DFT-r2SCAN gives K4Pd3CoF12 (space group P-1) a maximum site-projected spin moment of 2.660 μB.
DFT (LDA) gives Rb3NbO8 (space group I-42m) (using the K3NbO8 cell parameters) a theoretical lowest direct bandgap of 3.050 eV.
MS2 predicts that Cd2TeS (space group P4/mmm) has a Fermi velocity averaged over the Fermi surface of 5.398 10⁵ m/s.
MACE-MPA-0 (machine-learned potential) predicts that ScGaGeO (space group R-3m) (remark: doubtful: it relaxed to a cell whose proportions differ from the given one's by over 8%) has a bulk elastic modulus of 94 GPa.
MACE-MPA-0 (machine-learned potential) gives Cu5Co3 (space group Im-3m) a ΔEf of 0.24 eV per atom.
In the lab, SrTiO3 (Pm-3m) shows a formation enthalpy of -400.9 kcal/mol (298 K). RPBE gives SrTiO3 (space group Amm2) (remark: doubtful: it includes the strain energy of another functional's geometry) a ΔEf of -2.95 eV per atom.
DFT-PBEsol gives an ultrathin sheet of VOBr (uniaxial ε = +2% along the shortest lattice translation) a DOS near EF (about ±0.2 eV) of 0.774 states/eV per atom, a spin polarization ratio near the Fermi energy of 100 % and a maximum site-projected spin moment of 1.839 μB.
DFT-PBE predicts that Sc5Cr2C7 (space group Cmmm) has a magnetization M of 0.00 μB per atom.
DFT-PBE predicts that Zn5Sb (space group R32) has a DOS near EF (about ±0.2 eV) of 0.284 states/eV per atom.
DFT-r2SCAN gives BaCaHf2O6 (space group Fm-3m) a theoretical density of 7.420 g/cc, an avg. NN distance rNN of 2.237 angstrom, a lattice constant a of 8.264 angstrom and an average distance from the Hf site to its 6 nearest neighbors of 2.066 angstrom.
DFT-PBE predicts that AuAg2Sn3 (space group Fmm2) has a DOS near EF (about ±0.2 eV) of 0.352 states/eV per atom.
In the lab, In0.5Ga0.5N (alloy, wurtzite, P63mc) shows a band gap of 1.75 eV (film, 295 K, optical absorption). HSE06@PBE predicts that InGaN2 (space group Cm) (under biaxial strain of -1.2% in the (010) plane) has a theoretical lowest direct bandgap of 1.688 eV.